Simulation summary

With PBE, we obtain for Ti2RuAl (P3m1) a density of states within about 0.2 eV of the Fermi level of 0.826 states/eV per atom and a mean Fermi velocity of 2.694 10⁵ m/s. As measured, CsLuS2 (R-3m) has a = 3.98, c = 23.91 Å. With PBEsol, we obtain for CsLuS2 (R-3m) a density of 5.760 g/cm³, a mean distance to the nearest neighbour of 2.873 Å, a lattice constant a of 3.956 Å, a lattice constant c of 23.74 Å and a mean distance from the Cs site to its 6 nearest neighbours of 3.404 Å. In the lab, BN (w-BN, P63mc) at ambient pressure shows a = 2.55, c = 4.213 Å (298 K, X-ray structural analysis). In the lab, BN (wurtzite, P63mc) at ambient pressure shows a density of 3.47 g/cm³ (calculated from X-ray data). With PBEsol, we obtain for w-BN (4 GPa) a lattice constant a of 2.534 Å, a lattice constant c of 4.191 Å, a density of 3.537 g/cm³, a mean distance to the nearest neighbour of 1.555 Å, a shortest distance from N to its first shell of neighbours of 1.555 Å and a longest distance from N to its first shell of neighbours of 1.569 Å. Calculations on half-Heusler TiCoSb (4 GPa) with PET-OMAD-S (machine-learned potential) yield a volume of 16.0 Å³/atom.